Q: What does r2SCAN give for MgCa2F6 (P-31m)?
A: The theoretical VBM–CBM gap is 7.7 eV.

Q: What does r2SCAN give for Au1 I2 Na1 (P6_3/mmc, no. 194) (remark: doubtful)?
A: The hole effective mass (harmonic mean over directions) is 1.329 m0.

Q: What does vdW-DF give for Cd1 Mg2 S2 Se2 Zn1 (C2, no. 5)?
A: The formation energy is -1.2 eV/atom.

Q: What does r2SCAN give for Mn4Pd3Ni (P4/mmm)?
A: The formation energy is -0.4 eV/atom.

Q: What does r²SCAN+SOC give for Fr1 Te2 Y1 (P6_3/mmc, no. 194)?
A: The theoretical VBM–CBM gap is 1.4 eV.

Task: estimate the r2SCAN result for Mo2 Si8 Ta1 W1 (Pmmm, no. 47).
Answer: formation energy -0.4 eV/atom

Task: estimate the r2SCAN result for ordered CdAs0.75P1.25 (P2, no. 3).
Answer: transverse sound velocity vt of the polycrystalline aggregate 2.314 km s⁻¹ and Debye temperature from elastic constants 267.8 K

Task: estimate the HISS result for LaAuAs (P63/mmc).
Answer: theoretical VBM–CBM gap 0.0 eV

Task: estimate the B3LYP result for MgZnO2 (P-4m2) (+2% uniaxial strain along [001], other dimensions held).
Answer: theoretical minimum direct energy gap 4.007 eV
As measured, MgZnO2 (alloy, P63mc) has a band gap of 4.5 eV (film).

Q: What does PBEsol give for Sr3Ga3Ge2SbO14 (P321)?
A: The frequency of the lowest Γ-point optical mode (negative values denote imaginary frequencies) is 43.12 cm-1, the relative permittivity εr (electronic contribution, averaged over directions) is 3.543, the zero-frequency electronic refractive index (directional average) is 1.882 and the birefringence Δn (ne − no) is 0.029.

Task: estimate the PET-OMat-S (machine-learned potential) result for Al1 Mo1 Ti2 (P4/mmm, no. 123).
Answer: atomic volume 16 Å3/atom

Q: What does SOGGA11 give for Hf3 O8 Si1 (P-43m, no. 215)?
A: The atomic volume is 10 Å3/atom.

Q: What does r²SCAN+D3(BJ) give for Au2 Ga1 In1 Te4 (P1, no. 1) (remark: doubtful: the cell and its end members may not have kept one structure)?
A: The energy of mixing ΔE_mix (reference states: AuGaTe2 and AuInTe2, both in space group P1) is -19.60 meV/atom.

Q: What does HSE06 give for Br1 F2 K1 (R-3m, no. 166)?
A: The formation energy is -1.8 eV/atom.

Task: estimate the PBEsol result for H1 K1 Rb2 Te1 (P4/mmm, no. 123).
Answer: formation energy -0.7 eV/atom

Q: What does r2SCAN give for H1 K1 S1 (P2_1/m, no. 11) (+2.4% equibiaxial strain in (001))?
A: The frequency of the lowest Γ-point optical mode (negative values denote imaginary frequencies) is 54.63 cm-1, the relative permittivity εr (electronic contribution, averaged over directions) is 2.657 and the zero-frequency electronic refractive index (directional average) is 1.630.

Task: estimate the MVS result for Nb3 Se2 Te4 (P3m1, no. 156).
Answer: DOS within ~0.2 eV of EF 0.967 states/eV per atom

Task: estimate the r²SCAN+D3(BJ) result for TiVMoSnS8 (P2/m).
Answer: DOS within ~0.4 eV of EF 0.400 states/eV per atom, spin polarization P close to the Fermi level 66.07 %, highest Γ-point phonon frequency of the simulation cell 368.4 cm-1 and highest spin moment of any atom 1.283 μB

Q: What does PBEsol give for Se1 Zr1 (P4/nmm, no. 129) (lattice fixed to that of ZrS)?
A: The DOS within ~0.2 eV of EF is 0.648 states/eV per atom and the average Fermi velocity is 4.519 10⁵ m/s.

Q: What does BEEF-vdW give for Ba1 Bi2 Mn2 (I4/mmm, no. 139) (at 1.5 gigapascals)?
A: The atomic volume is 29 Å3/atom.

Q: What does PET-OMat-S+D3(BJ) (machine-learned potential) give for Li1 Pt1 Si1 Y1 (F-43m, no. 216)?
A: The frequency of the lowest Γ-point optical mode (negative values denote imaginary frequencies) is 151.8 cm-1.

Task: estimate the PET-OMat-S (machine-learned potential) result for Cu1 Ga1 Ni1 (Amm2, no. 38).
Answer: formation energy -0.1 eV/atom

Task: estimate the PET-MAD-S 1.6 (machine-learned potential) result for Mg2 S3 Sr1 (P-3m1, no. 164).
Answer: bulk modulus 68 GPa

Q: What does PBEsol give for NbVAu2 (P4/mmm) (+1.5% biaxial strain in the (110) plane, other dimensions held)?
A: The theoretical VBM–CBM gap is 0.0 eV.

Q: What does HSE06 give for Ag3 Mo2 Ru3 (Amm2, no. 38) (remark: doubtful: it includes the strain energy of another functional's geometry)?
A: The formation energy is 0.5 eV/atom.

Task: estimate the r2SCAN result for Nb2 O5 (C2/m, no. 12).
Answer: a-axis lattice constant 8.341 Å, lattice constant b 6.783 Å, D_calc 3.630 g cm⁻³, average distance from each atom to its closest neighbor 1.852 Å, conventional-cell β 128.4 ° and shortest bond length from O to its first coordination sphere 1.814 Å
As measured, Nb2 O5 (phase not stated) has a density of 4.55 g/cm³.

Q: What does PET-OMAD-S (machine-learned potential) give for rhombohedral LaGaO3 ([0001] axis strained uniaxially by -2%)?
A: The atomic volume is 12 Å3/atom.
When unstrained LaGaO3 (R-3c) is measured, the volume is 11.91 Å³/atom (diffraction).

Q: What does MS1 give for Cu3 Ta1 Ti2 (P2/m, no. 10)?
A: The formation energy is 0.0 eV/atom.

Q: What does PBEsol give for Cu3Ni (Fm-3m) (remark: without LO-TO splitting)?
A: The highest Γ-point phonon frequency is 262 cm-1.

Q: What does GW (G₀W₀@r²SCAN) give for Au3 F7 Si1 (Cm, no. 8)?
A: The theoretical VBM–CBM gap is 2.9 eV.

Q: What does PBEsol give for O5 Sc2 Sr2 (C2/m, no. 12)?
A: The frequency of the lowest Γ-point optical mode (negative values denote imaginary frequencies) is 100.7 cm-1, the relative permittivity εr (electronic contribution, averaged over directions) is 4.075 and the zero-frequency electronic refractive index (directional average) is 2.019.

Q: What does r2SCAN give for Ti4 Zn3 (P6/mmm, no. 191)?
A: The atomic volume is 15 Å3/atom.